- alpha-Al2O3 (R-3c, No. 167): r2SCAN, quasi-harmonic to first order r²SCAN orientation-averaged coefficient of linear thermal expansion at 300 K 5.6 10⁻⁶/K, mean linear CTE (300–1000 K, r2SCAN) 7.7 10⁻⁶/K, average Grüneisen parameter at 300 K (r2SCAN) 1.36, αV BT (300 K, r²SCAN) 4.18 MPa/K [expt.: linear thermal expansion coefficient 6.5 10⁻⁶/K (sapphire, below 500 C), Grüneisen parameter 1.31 (α, 293 K)]
- rhombohedral Ta5Ga2C3 (R-3m, No. 166): r2SCAN, quasi-harmonic to first order r²SCAN orientation-averaged coefficient of linear thermal expansion at 300 K 6.9 10⁻⁶/K, mean linear CTE (300–1000 K, r2SCAN) 7.75 10⁻⁶/K, average Grüneisen parameter at 300 K (r2SCAN) 1.85, αV BT (300 K, r²SCAN) 4.63 MPa/K
- barium tetragermanate-type BaSi4O9 (P321, No. 150): r2SCAN, quasi-harmonic to first order r²SCAN orientation-averaged coefficient of linear thermal expansion at 300 K 4.6 10⁻⁶/K, mean linear CTE (300–1000 K, r2SCAN) 6.0 10⁻⁶/K, average Grüneisen parameter at 300 K (r2SCAN) 0.76, αV BT (300 K, r²SCAN) 1.65 MPa/K
- cubic Hf3Ni3Sb4 (I-43d, No. 220): r2SCAN, quasi-harmonic to first order r²SCAN orientation-averaged coefficient of linear thermal expansion at 300 K 10.5 10⁻⁶/K, mean linear CTE (300–1000 K, r2SCAN) 10.9 10⁻⁶/K, average Grüneisen parameter at 300 K (r2SCAN) 1.97, αV BT (300 K, r²SCAN) 4.19 MPa/K
- Fe3AlH (Pm-3m): r2SCAN, quasi-harmonic to first order r²SCAN orientation-averaged coefficient of linear thermal expansion at 300 K 10.27 10⁻⁶/K, mean linear CTE (300–1000 K, r2SCAN) 12.1 10⁻⁶/K, average Grüneisen parameter at 300 K (r2SCAN) 1.42, αV BT (300 K, r²SCAN) 4.48 MPa/K
- orthorhombic NaGe3P3 (Pmc2_1, No. 26): r2SCAN, quasi-harmonic to first order r²SCAN orientation-averaged coefficient of linear thermal expansion at 300 K 14.3 10⁻⁶/K, average Grüneisen parameter at 300 K (r2SCAN) 0.77, αV BT (300 K, r²SCAN) 1.26 MPa/K, axial thermal expansivity along a at T = 300 K from r²SCAN 6.9 10⁻⁶/K, linear thermal expansion coefficient along the b axis at 300 K (r2SCAN) 19.8 10⁻⁶/K, r²SCAN linear thermal expansion coefficient αc at 300 K 16.1 10⁻⁶/K
- monoclinic Li4Sr3Ge2N6 (C2/m, No. 12): r2SCAN, quasi-harmonic to first order r²SCAN orientation-averaged coefficient of linear thermal expansion at 300 K 13.7 10⁻⁶/K, mean linear CTE (300–1000 K, r2SCAN) 15.8 10⁻⁶/K, average Grüneisen parameter at 300 K (r2SCAN) 1.46, αV BT (300 K, r²SCAN) 3.60 MPa/K
- B20 CoSi: r2SCAN, quasi-harmonic to first order r²SCAN orientation-averaged coefficient of linear thermal expansion at 300 K 8.66 10⁻⁶/K, mean linear CTE (300–1000 K, r2SCAN) 9.8 10⁻⁶/K, average Grüneisen parameter at 300 K (r2SCAN) 1.86, αV BT (300 K, r²SCAN) 6.20 MPa/K [expt.: linear thermal expansion coefficient 9.8 10⁻⁶/K (300 K, dilatometry)]
- monoclinic BaTi2O5 (C2, No. 5): r2SCAN, quasi-harmonic to first order r²SCAN orientation-averaged coefficient of linear thermal expansion at 300 K 10.0 10⁻⁶/K, mean linear CTE (300–1000 K, r2SCAN) 11.1 10⁻⁶/K, average Grüneisen parameter at 300 K (r2SCAN) 1.50, αV BT (300 K, r²SCAN) 3.77 MPa/K
- triclinic ordered NiGe0.125Si0.875 (P-1, No. 2): r2SCAN, quasi-harmonic to first order r²SCAN orientation-averaged coefficient of linear thermal expansion at 300 K 9.6 10⁻⁶/K, mean linear CTE (300–1000 K, r2SCAN) 10.73 10⁻⁶/K, average Grüneisen parameter at 300 K (r2SCAN) 1.63, αV BT (300 K, r²SCAN) 4.92 MPa/K
- epsilon-FeSi (P213): r2SCAN, quasi-harmonic to first order r²SCAN orientation-averaged coefficient of linear thermal expansion at 300 K 8.38 10⁻⁶/K, mean linear CTE (300–1000 K, r2SCAN) 9.3 10⁻⁶/K, average Grüneisen parameter at 300 K (r2SCAN) 1.45, αV BT (300 K, r²SCAN) 4.70 MPa/K [expt.: linear thermal expansion coefficient 12.7 10⁻⁶/K (293 to 1343 K)]
- orthorhombic perovskite CaHfO3: r2SCAN, quasi-harmonic to first order r²SCAN orientation-averaged coefficient of linear thermal expansion at 300 K 7.9 10⁻⁶/K, mean linear CTE (300–1000 K, r2SCAN) 9.1 10⁻⁶/K, average Grüneisen parameter at 300 K (r2SCAN) 1.51, αV BT (300 K, r²SCAN) 3.93 MPa/K, axial thermal expansivity along a at T = 300 K from r²SCAN 2.3 10⁻⁶/K, linear thermal expansion coefficient along the b axis at 300 K (r2SCAN) 9.2 10⁻⁶/K [expt.: linear thermal expansion coefficient 7 10⁻⁶/K (283 to 1573 K), linear thermal expansion coefficient 7.28 10⁻⁶/K (298 to 1273 K)]